DFT results

## Janus SnSSe (P3m1), +1% biaxial strain in the (0001) plane, other dimensions held
GW (G0W0@PBE) results
theoretical smallest valence-to-conduction band gap at the same k-point: 1.598 eV

## Pb2ZrSnO6 (Pmm2, orthorhombic), ε_biax = -0.5% in the (001) plane
HSE06@PBE results
theoretical smallest valence-to-conduction band gap at the same k-point: 3.496 eV

## CsAu3PCl (P3m1, trigonal)
GGA-PBEsol results
remark: doubtful: it includes the strain energy of another functional's geometry
formation energy per atom: -0.3 eV/atom

## HfSSe (P3m1, trigonal), ε_biax = +1.5% in the (0001) plane
LDA results
mh* (harmonic average over directions): 0.256 m_0

## SiNi3 (Pm-3m)
GGA-PBEsol results
theoretical electronic band gap: 0.0 eV
expt.: band gap = 0 eV (metallic, no gap)

## orthorhombic perovskite NaTaO3 (Pnma, orthorhombic)
GGA-PBEsol results
remark: doubtful
static dielectric constant κ: 153
expt.: static permittivity = 113.8 (polycrystal, microwave measurement at 3.52 GHz)

## MoPt2-type VPt2 (Immm, orthorhombic), ε_biax = -1.2% in the (100) plane
LAK results
N(E) within ~0.2 eV of EF: 0.640 states/eV per atom
avg. Fermi velocity vF: 4.879 10⁵ m/s

## GaB2N2P (P3m1, trigonal)
SCAN results
mh* (harmonic average over directions): 0.370 m_0

## HfTiSiGe (Pmm2, orthorhombic)
GGA-PBEsol results
N(E) within ~0.2 eV of EF: 0.527 states/eV per atom

## ZrSnTe4 (P2/m, monoclinic)
LDA results
N(E) within ~0.2 eV of EF: 0.483 states/eV per atom

## monoclinic Sr2ZnWO6, ε_biax = -2% in the (001) plane
LDA results
theoretical smallest valence-to-conduction band gap at the same k-point: 2.897 eV

## PbRu3O8 (C2/m, monoclinic)
r²SCAN results
remark: doubtful: it includes the strain energy of another functional's geometry
formation energy per atom: -1.1 eV/atom

## In2GaAlO6 (P-6m2, hexagonal), uniaxial strain ε = +0.8% along [0001]
GGA-PBE results
remark: doubtful
mh* (harmonic average over directions): 1.984 m_0

## AlInO3 (R3c, rhombohedral), ε_biax = -1.6% in the (0001) plane
HSE06@PBE results
theoretical smallest valence-to-conduction band gap at the same k-point: 4.188 eV

## ZrTi2PdSi4 (Pm, monoclinic), ε_biax = +0.5% in the (010) plane
GGA-PBEsol results
N(E) within ~0.2 eV of EF: 0.651 states/eV per atom
total energy per atom referenced to zero strain: 0.558 meV per atom
average in-plane stress (σxx + σyy)/2 (tensile > 0): 1.081 GPa

## MgPb2S2Se (Imm2), +0.5% biaxial strain in the (100) plane
MACE-MPA-0 (machine-learned potential) results
total energy per atom referenced to zero strain: 0.385 meV per atom
average in-plane stress (σxx + σyy)/2 (tensile > 0): 0.485 GPa

## Rb6TlAlO6 (Cm, monoclinic)
SevenNet-l3i5 (machine-learned potential) results
formation energy per atom: -1.5 eV/atom

## PtSe2 (Pa-3)
r2SCAN+rVV10 results
remark: doubtful: it includes the strain energy of another functional's geometry
E − E_1T: 208.4 meV per atom

## HgCr2S4 (Fd-3m, cubic), uniaxial strain ε = -1% along [110]
PET-OMat-S (machine-learned potential) results
volume per atom: 20 Å³ per atom

## VNbO4 (Cmmm), on the lattice of TaNbO4
GGA-PBEsol results
nearest-neighbor distance averaged over all atoms: 2.001 angstrom
mean distance between the vanadium site and the 6 closest atoms: 2.025 angstrom

## GeZrO4 (P-4m2, tetragonal)
TPSS results
remark: doubtful
mh* (harmonic average over directions): 1.501 m_0

## WGa2B2 (Imm2, orthorhombic), ε_biax = -1.6% in the (100) plane
GGA-PBE results
average in-plane stress (σxx + σyy)/2 (tensile > 0): -5.753 GPa

## 4H-SiC (P63mc), +0.5% biaxial strain in the (0001) plane
GFN1-xTB (tight binding) results
total energy per atom referenced to zero strain: 0.861 meV per atom
average in-plane stress (σxx + σyy)/2 (tensile > 0): 2.420 GPa

## MnCu7Sb4 (Amm2, orthorhombic)
PET-OMat-S (machine-learned potential) results
K0: 93 GPa

## Sc3LaB (Pm-3m, cubic), using the Sc3LaN cell parameters
rSCAN results
N(E) within ~0.2 eV of EF: 1.277 states/eV per atom

## SnGeSTe (R3m, rhombohedral), +3.38% shear, axes [1-100] and [0001]
r2SCAN+rVV10 results
theoretical electronic band gap: 0.3 eV

## LiSbSeTe, 2D sheet
GGA-PBEsol results
formation energy per atom: -0.5 eV/atom

## LaPt5 (P6/mmm), +1.8% shear strain between [1-100] and [11-20]
PET-OMAD-S (machine-learned potential) results
total energy per atom referenced to zero strain: 1.047 meV per atom
shear stress τ: 1.040 GPa

## zincblende MgTe
BLYP results
volume per atom: 36 Å³ per atom
expt.: MgTe (P63mc): volume = 32.42 Å³/atom (diffraction)

## beta-Si3N4, ε_biax = -1% in the (0001) plane
HSE06@PBE results
theoretical smallest valence-to-conduction band gap at the same k-point: 5.944 eV
expt.: unstrained Si3N4 (c (cubic), Fd-3m): band gap = 4.8 eV

## W3MoSe8 (Imm2, orthorhombic), biaxially strained by +1.6% in the (010) plane, cell otherwise fixed
PBE+D3(BJ) results
total energy per atom referenced to zero strain: 6.950 meV per atom
average in-plane stress (σxx + σyy)/2 (tensile > 0): 3.509 GPa

## HfPtS4, 2D sheet, in-plane εxx = εyy = +1%
WC results
theoretical electronic band gap: 0.9 eV